DFT results

With r2SCAN, we obtain for NbCo2Pt [P4/mmm] a density ρ of 12.79 g/cm3, a nearest-neighbor distance averaged over all atoms of 2.632 Å, a lattice constant a of 3.810 Å, a c lattice constant of 3.632 Å and a mean distance d_avg of the 12 nearest atoms from the Pt site of 2.652 Å.

Calculations on the niobium molybdenum sulfide NbMoS4 [P-6m2] (+1% uniaxial strain along [1-100]) with LDA yield a theoretical E_gap of 0.0 eV.

Calculations on intermetallic AgGa4 [Ccce] with PBEsol yield a DOS near E_F (about ±0.4 eV) of 0.345 states/eV per atom.

With PBEsol, we obtain for LiCa3MgB3N6 [R-3m] (+1.2% biaxial strain in the (0001) plane) (remark: without LO-TO splitting) a highest phonon wavenumber at q = 0 (without LO–TO splitting) of 1748 cm-1.

With PBEsol, we obtain for intermetallic Mo3Sn [Pm-3n] (on the lattice of Nb3Sn) a DOS near E_F (about ±0.2 eV) of 0.663 states/eV per atom.

With PBE, we obtain for the cadmium magnesium tin oxide CdMg3Sn2O8 [Imm2] a CBM effective mass of 0.26 mₑ.

Calculations on CoIrNi2Si4 [Pm] with MACE-MPA-0 (machine-learned potential) yield a Hill-averaged shear modulus G_H of 79.51 GPa and a Young's modulus (Voigt–Reuss–Hill average) of 206.7 GPa.

Calculations on alpha-Li3N (-0.5% biaxial strain in the (0001) plane) with r2SCAN yield a hole effective mass (harmonic mean over directions) of 1.401 mₑ, an E(ε) − E(0) of 0.626 meV/atom and an average in-plane stress (tensile positive) of -0.984 GPa.

With PET-OMat-S (machine-learned potential), we obtain for GeBiGaS4 [I-4m2] a formation energy per atom of -0.2 eV per atom.

With LAK, we obtain for 2H-ScCuO2 (at 3 GPa) a CBM effective mass of 1.05 mₑ.

Calculations on Na5Cl4Br [R-3m] (-1.2% biaxial strain in the (11-20) plane) with PET-OMat-S (machine-learned potential) yield an E(ε) − E(0) of 0.957 meV/atom and an average in-plane stress (tensile positive) of -0.545 GPa.

Calculations on Cd2SSe [P4/mmm] (at 4 GPa) with r2SCAN yield a DOS near E_F (about ±0.2 eV) of 0.022 states/eV per atom.

With SevenNet-0 (machine-learned potential), we obtain for the hafnium zirconium oxide Hf2Zr3O10 [C2/m] (remark: without LO-TO splitting) a highest phonon wavenumber at q = 0 (without LO–TO splitting) of 627 cm-1.

With r2SCAN, we obtain for Ti [Im-3m] an atomic volume of 17 Å³ per atom. In the lab, Ti (Im-3m) shows a volume of 17.68 Å³/atom (298 K, diffraction).

With PBE, we obtain for the tantalum vanadium carbide Ta4VC5 [I4/mmm] a lattice constant a of 3.138 Å, a c lattice constant of 22.10 Å, a density ρ of 12.74 g/cm3, a nearest-neighbor distance averaged over all atoms of 2.170 Å, a minimum distance from V to its nearest neighbors of 2.146 Å and a distance from V to its farthest first-shell neighbor of 2.219 Å.

With r2SCAN, we obtain for LiNiP2O7 [C2] (+1.6% biaxial strain in the (100) plane) a magnetization M of 0.1 μB/atom.